Calculated properties

GaAl2P2As (space group Cm), neutral Cu interstitial, 36-atom cell / PBEsol+D3 / calculated largest gap near E<sub>F</sub> 1.311 eV / calculated electronic gap between occupied and empty levels 0.000 eV
Ba<sub>2</sub>CaAl<sub>2</sub>P<sub>4</sub> (space group C2/m) / DD-r2SCANH / calculated largest gap near E<sub>F</sub> 1.304 eV / calculated electronic gap between occupied and empty levels 1.304 eV
hexagonal GST-147 (space group P-3m1) / r2SCAN / calculated largest gap near E<sub>F</sub> 0.343 eV / calculated electronic gap between occupied and empty levels 0.343 eV [measured: GeSb4Te7 (amorphous): optical gap 0.5 eV (film, optical transmission)]
orthorhombic BeSiN2 (space group Pna21), neutral Be-on-Si antisite, 32-atom cell / HSE06 (remark: doubtful: the moment doesn't fit the electron count, so bands are partly filled on this k-mesh) / calculated largest gap near E<sub>F</sub> 4.837 eV / calculated electronic gap between occupied and empty levels 0.000 eV / net spin magnetic moment per cell 0.501 Bohr magnetons / largest local magnetic moment (spin contribution) 0.416 Bohr magnetons
Mg<sub>2</sub>CdTeO<sub>6</sub> (space group R3) / CAM-B3LYP / calculated largest gap near E<sub>F</sub> 6.830 eV / calculated electronic gap between occupied and empty levels 6.830 eV
InAl5P2As4 (space group P1), Ge substituting for As (site 1 of 4), 1 in 8 / LDA / calculated largest gap near E<sub>F</sub> 0.952 eV / calculated electronic gap between occupied and empty levels 0.000 eV
ZnMoO<sub>4</sub> (zinc molybdate) (space group P2/c), As incorporated on the Zn sublattice, 1 in 4 / BEEF-vdW (remark: doubtful) / calculated largest gap near E<sub>F</sub> 1.468 eV [measured: undoped ZnMoO4 (P2/c): band gap 3.17 eV (powder, diffuse reflectance)]
InAl<sub>4</sub>As<sub>2</sub>Sb<sub>3</sub> (space group Cm), neutral In-on-As antisite defect (site 2 of 2), 30-atom cell / PBEsol+D3(BJ) / calculated largest gap near E<sub>F</sub> 0.658 eV / calculated electronic gap between occupied and empty levels 0.000 eV
ScOI (scandium oxyiodide), Br incorporated on the I sublattice (2-fold site) in a sheet, 12.5% Br / PBEsol / calculated largest gap near E<sub>F</sub> 1.938 eV / calculated electronic gap between occupied and empty levels 1.938 eV
tetragonal zirconium dioxide / DD-r2SCANH / calculated largest gap near E<sub>F</sub> 6.216 eV / calculated electronic gap between occupied and empty levels 6.216 eV [measured: band gap 5.8 eV (tetragonal)]
Na<sub>2</sub>SO<sub>3</sub> (sodium sulphite) (space group P-3) / HSE06 / calculated largest gap near E<sub>F</sub> 6.445 eV / calculated electronic gap between occupied and empty levels 6.445 eV
BSF (space group Amm2), neutral Li in an interstitial position, 24-atom cell / rVV10 / calculated largest gap near E<sub>F</sub> 2.259 eV / calculated electronic gap between occupied and empty levels 0.000 eV
Rb2KCu3As2 (space group R-3m), neutral K interstitial, 32-atom cell / BEEF-vdW / calculated largest gap near E<sub>F</sub> 0.982 eV / calculated electronic gap between occupied and empty levels 0.000 eV
Cd<sub>2</sub>HgS<sub>2</sub>Se (space group Cmc2<sub>1</sub>), Ga incorporated on the Hg sublattice, 1 in 6 / HSE06 / calculated largest gap near E<sub>F</sub> 1.301 eV / calculated electronic gap between occupied and empty levels 0.000 eV
HfGeO<sub>4</sub> (hafnium germanate) (space group C2/c) / evGW@r2SCAN / calculated largest gap near E<sub>F</sub> 7.104 eV / calculated electronic gap between occupied and empty levels 7.104 eV
MgVO<sub>3</sub> (space group Cmcm), Ga incorporated on the Mg sublattice, 1 in 6 / HSE06 (remark: doubtful) / calculated largest gap near E<sub>F</sub> 1.681 eV
Li<sub>2</sub>PbGeS<sub>3</sub>Se (space group Cm) / GW (G₀W₀@r2SCAN) / calculated largest gap near E<sub>F</sub> 2.910 eV / calculated electronic gap between occupied and empty levels 2.910 eV
Ge<sub>3</sub>STe<sub>2</sub> (space group P1), O incorporated on the S sublattice (site 2 of 2), 1 in 8 / Hartree-Fock / calculated largest gap near E<sub>F</sub> 5.043 eV / calculated electronic gap between occupied and empty levels 5.043 eV
ThIn<sub>2</sub>PbTe<sub>4</sub> (space group P2/m) / HSE06 / calculated largest gap near E<sub>F</sub> 0.813 eV / calculated electronic gap between occupied and empty levels 0.813 eV
In<sub>6</sub>Al<sub>2</sub>P<sub>5</sub>As<sub>3</sub> (space group P1), Sn incorporated on the P sublattice (site 3 of 5), 1 in 10 / HSE06 / calculated largest gap near E<sub>F</sub> 0.693 eV / calculated electronic gap between occupied and empty levels 0.000 eV
Sr<sub>2</sub>Mn<sub>2</sub>OSe<sub>2</sub>F<sub>2</sub> (space group I4/mmm), Cl incorporated on the Se sublattice, 1 in 8 / HSE06 / calculated largest gap near E<sub>F</sub> 2.491 eV / calculated electronic gap between occupied and empty levels 0.000 eV
BiAsSe3, sheet / HSE06 / calculated largest gap near E<sub>F</sub> 1.274 eV / calculated electronic gap between occupied and empty levels 1.274 eV
In<sub>4</sub>ClI<sub>3</sub> (space group Cmmm), neutral I-on-Cl antisite defect, 32-atom cell / vdW-DF-cx (remark: doubtful: the cell's symmetry or starting geometry may have kept it from a lower structure) / calculated largest gap near E<sub>F</sub> 0.936 eV / calculated electronic gap between occupied and empty levels 0.936 eV
MgCd<sub>4</sub>Se<sub>2</sub>Te<sub>3</sub> (space group Cm) / r2SCAN / calculated largest gap near E<sub>F</sub> 0.827 eV / calculated electronic gap between occupied and empty levels 0.827 eV
Mg<sub>3</sub>CdO<sub>4</sub> (space group Pmn2<sub>1</sub>), Na incorporated on the Mg sublattice (site 2 of 2), 1 in 12 / B1WC (remark: doubtful: the k-mesh, or the interpolation on it, may be too coarse) / calculated largest gap near E<sub>F</sub> 2.785 eV / calculated electronic gap between occupied and empty levels 0.000 eV
Ga3Al4P4As3 (space group R3m), Te substituting for P (site 2 of 4), 1 in 12 / HSE06 / calculated largest gap near E<sub>F</sub> 1.748 eV / calculated electronic gap between occupied and empty levels 0.000 eV
zircon-type yttrium orthovanadate, Ga incorporated on the vanadium sublattice, 1 in 8 / DSH / calculated largest gap near E<sub>F</sub> 2.807 eV / calculated electronic gap between occupied and empty levels 1.345 eV / net spin magnetic moment per cell 2 Bohr magnetons / largest local magnetic moment (spin contribution) 0.478 Bohr magnetons [measured: undoped YVO4 (I41/amd): optical gap 4.0 eV (approximate absorption edge)]
TiSi<sub>5</sub>C<sub>6</sub> (space group R3) / PBEsol / calculated largest gap near E<sub>F</sub> 1.549 eV / calculated electronic gap between occupied and empty levels 1.549 eV
Ba<sub>3</sub>CaTe<sub>4</sub> (space group P2/c), neutral Ba self-interstitial, 32-atom cell / HSE06 / calculated largest gap near E<sub>F</sub> 2.076 eV / calculated electronic gap between occupied and empty levels 0.000 eV
Na<sub>2</sub>CdSnBr<sub>6</sub> (space group R3), neutral Br-on-Na antisite defect (site 1 of 2), 30-atom cell / PBE0 / calculated largest gap near E<sub>F</sub> 3.077 eV / calculated electronic gap between occupied and empty levels 3.077 eV
Mg<sub>2</sub>C (dimagnesium carbide) (space group Fm-3m), Cl incorporated on the C sublattice, 1 in 16 / BLYP / calculated largest gap near E<sub>F</sub> 0.735 eV / calculated electronic gap between occupied and empty levels 0.000 eV
rock salt gallium(III) nitride, Pb incorporated on the Ga sublattice, 1 in 27 / HSE06 / calculated largest gap near E<sub>F</sub> 1.304 eV / calculated electronic gap between occupied and empty levels 0.000 eV [measured: undoped GaN (hexagonal, P63mc): band gap 3.36 eV (300 K)]